Simulation summary

PZT 50/50 (Pb2ZrTiO6) [R3m, No. 160]
functional: WC
electron effective mass: 0.96 m_0

Cu4AlGa3O8 [P-3m1, No. 164]
functional: PBEsol
electron effective mass: 0.55 m_0

K2CaC2O6 [R-3m], +3% biaxial strain in the (0001) plane, other dimensions held
functional: LDA
electron effective mass: 1.05 m_0

aluminum nitride (AlN), +2% axial strain in the [11-20] direction
functional: PBE
electron effective mass: 0.30 m_0

Ba2TiSnO6 [P4/mmm, No. 123], at a pressure of 9 GPa
functional: r2SCAN
remark: doubtful
electron effective mass: 0.71 m_0

α-soda ash, +1.5% biaxial strain parallel to (0001)
functional: r2SCAN
electron effective mass: 0.61 m_0

Mg2CdZnO4 [Pm, No. 6]
functional: revPBE+D3(BJ)
electron effective mass: 0.26 m_0

Zn2InGaO5 [P63/mmc]
functional: GLLB-SC
electron effective mass: 0.26 m_0
expt.: electron mass = 0.2 m_e (Seebeck coefficient against carrier density)

spinel CdIn2O4 [Fd-3m]
functional: PBE
electron effective mass: 0.15 m_0

chalcopyrite ZnGeP2 [I-42d], +0.5% uniaxial strain along [001]
functional: optB88-vdW
electron effective mass: 0.08 m_0

GeSiO4 [P2, No. 3]
functional: LDA
electron effective mass: 0.63 m_0

NaBaZrBiO6 [F-43m, No. 216], +2.4% biaxial strain parallel to (001)
functional: LDA
electron effective mass: 0.33 m_0

rubidium cadmium bromide (RbCdBr3) [Pm-3m, No. 221]
functional: PBEsol
electron effective mass: 0.15 m_0

NaMnAs [P4/nmm, No. 129], +2.4% (110) biaxial strain, out-of-plane dimension fixed
functional: LDA
remark: doubtful: the gap is so narrow that the bands may be inverted
electron effective mass: 1.39 m_0

ZrSn3S8 [R-3m]
functional: PBEsol
electron effective mass: 0.43 m_0

Ba3Ti2O7 [Fmm2], +1% biaxial strain in the (001) plane
functional: r2SCAN+rVV10
electron effective mass: 0.96 m_0

Sr2HfSnO6 [P4/m, No. 83]
functional: PBEsol
remark: doubtful
electron effective mass: 0.37 m_0

TaNbO5 [Pm, No. 6], +2% (001) biaxial strain, out-of-plane dimension fixed
functional: r2SCAN
remark: doubtful
electron effective mass: 0.49 m_0

Zn6SSe5 [Cm, No. 8]
functional: rSCAN
electron effective mass: 0.14 m_0

ScSb3Se2Te4 [Pm, No. 6]
functional: PBE
remark: doubtful
electron effective mass: 0.26 m_0

W2Se3Te [P3m1, No. 156], at a pressure of 4 GPa
functional: LDA
electron effective mass: 0.42 m_0

Sc3AlN4 [C2/m, No. 12], applied [100]–[010] shear of +2.25%
functional: PBE
remark: doubtful
electron effective mass: 0.29 m_0

rutile-type magnesium fluoride
functional: PBE
electron effective mass: 0.53 m_0

BaAl2HfO6 [P21/m, No. 11]
functional: PBEsol
remark: doubtful
electron effective mass: 0.70 m_0

TiGeO4 [P-421m, No. 113]
functional: PBE+U
electron effective mass: 1.48 m_0

cubic perovskite yttrium orthoaluminate
functional: rSCAN
electron effective mass: 0.47 m_0

tantalum(V) oxide (Ta2O5) [Pbam, No. 55], applied [010]–[100] shear of +3.38%
functional: PBEsol
electron effective mass: 0.70 m_0

MoWS2Se2 [P-6m2, No. 187], +0.75% biaxial strain parallel to (0001)
functional: PBE+D3(BJ)
remark: doubtful
electron effective mass: 0.43 m_0

O3-sodium cobalt oxide, +3% axial strain in the [1-100] direction
functional: WC
electron effective mass: 1.12 m_0

Sc2Zr2O7 [Fd-3m, No. 227]
functional: PBEsol
electron effective mass: 0.66 m_0

BiIn2GaO6 [R3]
functional: vdW-DF
electron effective mass: 0.76 m_0

Sc2GeSb2S7 [P-3m1, No. 164]
functional: rev-vdW-DF2
electron effective mass: 0.48 m_0